{"formula": "Cr2MoFe", "sg": "Fm-3m", "case": "on the lattice of V2MoFe", "xc": "DFT (LDA)", "N(E) within ~0.2 eV of EF [states/eV per atom]": 1.439, "spin polarization near EF [%]": 53.46, "highest spin moment of any atom [μB]": 1.702}
{"formula": "Mg2Ga3", "sg": "R-3m", "xc": "DFT-PBEsol", "remark": "without LO-TO splitting", "highest-frequency Γ mode without LO–TO splitting [1/cm]": 266}
{"formula": "RuRhCdSn", "sg": "F-43m", "case": "on the lattice of RuRhZnSn", "xc": "DFT-PBEsol", "lowest optical phonon frequency at Γ (imaginary shown as negative) [1/cm]": 196.5}
{"formula": "Ba5Bi2OS", "sg": "P4/mmm", "xc": "SCAN0", "theoretical smallest direct gap [eV]": 1.794}
{"formula": "LuScZnIn", "sg": "I4/mmm", "case": "-1.5% biaxial strain in the (110) plane", "xc": "PET-MAD-S 1.6 (machine-learned potential)", "strain energy [meV per atom]": 2.701, "average in-plane normal stress (+ tensile, − compressive) [GPa]": -1.306}
{"formula": "AuZrPO5", "sg": "C2/c", "xc": "DFT-r2SCAN", "V/N [Å³/atom]": 13.9}
{"formula": "antiperovskite Y3SnC", "xc": "DFT-PBEsol", "N(E) within ~0.4 eV of EF [states/eV per atom]": 0.410}
{"formula": "SrCu2SiTe4", "sg": "I222", "xc": "DFT-PBEsol", "remark": "doubtful: it relaxed to a cell whose proportions differ from the given one's by over 8%", "lowest optical phonon frequency at Γ (imaginary shown as negative) [1/cm]": -57.12}
{"formula": "Nb2Co", "sg": "I4/mcm", "case": "-3% biaxial strain in the (110) plane", "xc": "DFT-r2SCAN", "lattice strain Δd/d0 of the (110) planes [%]": 3.793}
{"formula": "AgAlTe2", "sg": "I-42d", "case": "-1.6% uniaxial strain along [110]", "xc": "HLE16", "average high-frequency dielectric constant": 6.212, "orientationally averaged refractive index in the long-wavelength limit": 2.492}
{"formula": "HfAuCu4", "sg": "F-43m", "xc": "DFT-r2SCAN", "cell length a [Å]": 6.889, "mass per unit volume [g/cm^3]": 12.79, "average nearest-neighbour interatomic distance [Å]": 2.573, "min. Au–1NN distance [Å]": 2.856, "maximum distance from Au to its first-shell neighbors [Å]": 2.983}
{"formula": "ordered Mg0.75Zn0.25O", "sg": "Cmmm", "case": "at 4 GPa", "xc": "DFT-r2SCAN", "cell length a [Å]": 5.916, "b lattice parameter [Å]": 8.370, "lattice constant c [Å]": 2.963, "mass per unit volume [g/cm^3]": 4.579, "average nearest-neighbour interatomic distance [Å]": 2.080, "min. O–1NN distance [Å]": 2.067}
{"formula": "HfTaNb2C2", "sg": "P3m1", "xc": "PET-OMAD-S (machine-learned potential)", "V/N [Å³/atom]": 14.3}
{"formula": "Pb4Zn2Se3Te3", "sg": "Cm", "xc": "DFT-PBEsol", "Zn-site bond length averaged over the 6 nearest neighbours [Å]": 2.964}
{"formula": "TiNb3C4", "sg": "Pm-3m", "xc": "DFT (LDA)", "enthalpy of formation [eV atom⁻¹]": -0.73}
{"formula": "Cu2InBS4", "sg": "I-4", "xc": "DFT-r2SCAN", "theoretical band-gap energy [eV]": 1.56}
{"formula": "CsCl-type PdAl", "xc": "DFT-PBEsol", "V/N [Å³/atom]": 14.1}
{"formula": "V2C", "sg": "R-3m", "case": "on the lattice of Mo2C", "xc": "GAM", "basal-plane ρλ [10⁻¹⁶ Ω m²]": 14.17, "ρ0λ along c [10⁻¹⁶ Ω m²]": 11.81}
{"formula": "KGeSb", "sg": "P6_3mc", "xc": "MS2", "theoretical band-gap energy [eV]": 0.70}
{"formula": "TaSi2", "sg": "Fddd", "lab value": "TaSi2 (P6422): volume 14.47 Å³/atom (diffraction)", "xc": "HISS", "V/N [Å³/atom]": 14.4}
{"formula": "TiWCN", "sg": "Pmn2_1", "xc": "PET-OMAD-S (machine-learned potential)", "enthalpy of formation [eV atom⁻¹]": -0.80}
{"formula": "ZrPtSn", "sg": "F-43m", "case": "-3% uniaxial strain along [001]", "xc": "DFT-r2SCAN", "mass per unit volume [g/cm^3]": 10.47, "average nearest-neighbour interatomic distance [Å]": 2.754, "min. Zr–1NN distance [Å]": 2.754, "maximum distance from Zr to its first-shell neighbors [Å]": 2.754, "mean transverse normal strain [%]": 0.977}
{"formula": "Cu2Au2Ag", "sg": "C2/c", "xc": "DFT-r2SCAN", "remark": "without LO-TO splitting", "highest-frequency Γ mode without LO–TO splitting [1/cm]": 203}
{"formula": "Hf4CB3", "sg": "P4/mmm", "xc": "DFT-r2SCAN", "mass per unit volume [g/cm^3]": 11.57, "average nearest-neighbour interatomic distance [Å]": 2.348, "cell length a [Å]": 3.378, "lattice constant c [Å]": 9.535, "B-site bond length averaged over the 6 nearest neighbours [Å]": 2.398}
{"formula": "In3Ga2P3As2", "sg": "Imm2", "case": "+2% biaxial strain in the (001) plane", "xc": "DFT (LDA)", "strain energy [meV per atom]": 5.761, "average in-plane normal stress (+ tensile, − compressive) [GPa]": 1.872}
{"formula": "CsYHgBr6", "sg": "P312", "case": "at 1 GPa", "xc": "WC", "theoretical band-gap energy [eV]": 1.98}
{"formula": "NaTlIn2Cl4", "sg": "P2/m", "xc": "DFT-PBEsol", "bulk modulus B [GPa]": 23}
{"formula": "BaCd2PtSi", "sg": "I4mm", "xc": "optB86b-vdW", "theoretical band-gap energy [eV]": 0.00}
{"formula": "CsRbGeBr4", "sg": "I4mm", "case": "+2% biaxial strain in the (110) plane", "xc": "DFT-PBEsol", "remark": "without LO-TO splitting", "highest-frequency Γ mode without LO–TO splitting [1/cm]": 123}
{"formula": "AuC2N3", "sg": "Cmcm", "xc": "HSE06+D3", "theoretical band-gap energy [eV]": 3.67}
{"formula": "LaAuZn2In", "sg": "F222", "xc": "optB86b-vdW", "N(E) within ~0.4 eV of EF [states/eV per atom]": 0.636}
{"formula": "SnSTe", "sg": "C2/m", "xc": "rVV10", "N(E) within ~0.2 eV of EF [states/eV per atom]": 0.321}